Computed values

We ran DFT-PBEsol on MnP-type FeP in Pnma, orthorhombic (+2.25% shear strain between [010] and [001]) (remark: doubtful) and found that its density of states within about 0.2 eV of the Fermi level is 0.269 states/eV per atom.
We ran DFT-PBEsol on CoRu2Hf3As3 in Amm2, orthorhombic (remark: doubtful: it includes the strain energy of another functional's geometry) and found that its formation energy is -0.8 eV/atom.
We ran DFT-PBEsol on MgB2H8 in P42nm, tetragonal (+0.5% biaxial strain in the (100) plane) and found that its volume is 8 Å³/atom.
When BiSrSi2 in P4/mmm, tetragonal (at 0.5 GPa) is calculated with DFT-PBE (remark: doubtful), the mean Fermi velocity is 5.523 10⁵ m/s.
When CuO in P42/mmc, tetragonal (-1.5% biaxial strain in the (001) plane) is calculated with DFT-PBE, the strain normal to the (001) plane is 1.109 %.
When HgInNaSc in P4/nmm, tetragonal is calculated with DFT-r2SCAN, the formation energy is -0.3 eV/atom.
When Ba2SnTi3O9 in P4/mmm is calculated with B3LYP, the calculated band gap is 2.9 eV.
When ordered W0.5Mo0.5O3 in Amm2, orthorhombic (+2% biaxial strain in the (001) plane) is calculated with GW (G₀W₀@PBE), the calculated smallest direct gap is 2.340 eV.
We ran WC on a nanosheet of MnI2 (on the lattice of CrI2) and found that its electron effective mass is 0.82 m_e.
When anatase TiO2 in I41/amd, tetragonal (-1% biaxial strain in the (001) plane) is calculated with Buckingham (force field) (remark: without LO-TO splitting), the highest zone-center phonon is 865 cm-1. As measured, unstrained TiO2 (anatase, I41/amd) has a highest zone-centre phonon of 639 cm⁻¹ (powder, Raman).
When Ti3LiO4 in Cmmm, orthorhombic (at 5 GPa) is calculated with SevenNet-0 (machine-learned potential), the volume is 9 Å³/atom.
We ran DFT-PBE on RuCoSnAl in P4mm (+1% biaxial strain in the (001) plane) and found that its strain normal to the (001) plane is -0.715 %.
When Ta3SbO10 in Pm, monoclinic (+2.25% uniaxial strain along [010]) is calculated with DFT-PBE, the energy relative to the unstrained cell is 12.82 meV/atom and the uniaxial stress, positive in tension is 13.11 GPa.
When ScBiAl2O6 in I-42m is calculated with MACE-MPA-0 (machine-learned potential), the lowest optical phonon at the zone centre (negative if imaginary) is -236.5 cm⁻¹.
When a nanosheet of Mo2ZrO8 (+1% biaxial strain in its plane) is calculated with LAK, the calculated band gap is 3.8 eV.
We ran r2SCAN+rVV10 on SnVS4 in P-3m1, trigonal (+2% uniaxial strain along [1-100]) and found that its magnetic moment is 0.2 μB/atom.
When Cu2NiCoTi4 in P4mm, tetragonal (+3.6% biaxial strain in the (110) plane) is calculated with SevenNet-l3i5 (machine-learned potential), the energy relative to the unstrained cell is 30.34 meV/atom and the mean in-plane stress, positive in tension is 8.901 GPa.
When CoTi in Pm-3m, cubic (+0.75% biaxial strain in the (001) plane) is calculated with DFT-PBEsol, the lowest optical phonon at the zone centre (negative if imaginary) is 231.4 cm⁻¹.
We ran DFT-r2SCAN on matlockite (PbFCl) and found that its lowest optical phonon at the zone centre (negative if imaginary) is 42.78 cm⁻¹, its mean electronic relative permittivity is 4.288, its long-wavelength refractive index (mean over directions) is 2.071 and its birefringence (extraordinary less ordinary index) is -0.127. In the lab, PbFCl (P4/nmm) shows a refractive index of 2.15 (single crystal, at 420 nm).
When TaAlC2 in P3m1, trigonal is calculated with PET-OMat-S (machine-learned potential), the bulk modulus is 171 GPa.
We ran DFT-PBEsol on Hf4WC5 in R-3m (+2.4% uniaxial strain along [0001]) and found that its density of states within about 0.2 eV of the Fermi level is 0.189 states/eV per atom, its energy relative to the unstrained cell is 9.313 meV/atom and its uniaxial stress, positive in tension is 10.79 GPa.
When ordered Ge0.2Si0.8 in R3m, rhombohedral (-2% uniaxial strain along [0001]) is calculated with Tersoff (force field), the energy relative to the unstrained cell is 4.310 meV/atom and the uniaxial stress, positive in tension is -3.360 GPa.
When Ni3PtSi4 in Pm, monoclinic (-0.75% biaxial strain in the (001) plane) is calculated with SevenNet-l3i5 (machine-learned potential), the energy relative to the unstrained cell is 0.863 meV/atom and the mean in-plane stress, positive in tension is -1.454 GPa.
We ran GFN1-xTB (tight binding) on a nanosheet of PbSe (-0.5% uniaxial strain in its plane, at right angles to a shortest lattice vector) (remark: without LO-TO splitting) and found that its highest zone-center phonon is 199 cm-1.
We ran optB86b-vdW on a nanosheet of MoWVS6 and found that its work function is 5.9 eV.
We ran DFT-PBEsol on ordered GaP0.6As0.4 in Imm2, orthorhombic and found that its electron effective mass is 0.08 m_e.
When MoZrS4 in P2/m, monoclinic is calculated with rVV10, the magnetic moment is 0.1 μB/atom.
When SnSi3 in R-3m is calculated with GFN1-xTB (tight binding), the volume is 24 Å³/atom.
We ran DFT-PBE on CrV2B2 in P4/mbm, tetragonal and found that its magnetic moment is 0.0 μB/atom.
When Hf3C2N in C2/m, monoclinic (+1.5% biaxial strain in the (010) plane) is calculated with DFT-PBE, the calculated band gap is 0.0 eV.
When tetragonal BaO2 (+2% biaxial strain in the (110) plane) is calculated with HSE06@PBE, the calculated smallest direct gap is 3.995 eV.
We ran DFT-PBEsol on Zn3Au in Pm-3m, cubic (on the lattice of AuCu3) and found that its mean distance to the nearest neighbour is 2.626 Å and its mean distance from the Zn site to its 12 nearest neighbours is 2.626 Å.